Computed values

We ran r²SCAN on Si4GeCSn2 (#8) and found that its minimum first-shell coordination distance d_min of C is 1.932 Å and its distance from carbon to the furthest atom in its first coordination sphere is 1.963 Å.
We ran GGA-PBE on NbO2 (I41/a) and found that its calculated band-gap energy is 0.2 eV. As measured, NbO2 (distorted rutile, body-centred tetragonal, I41/a) has a band gap of 0.88 eV (film, resistance versus temperature).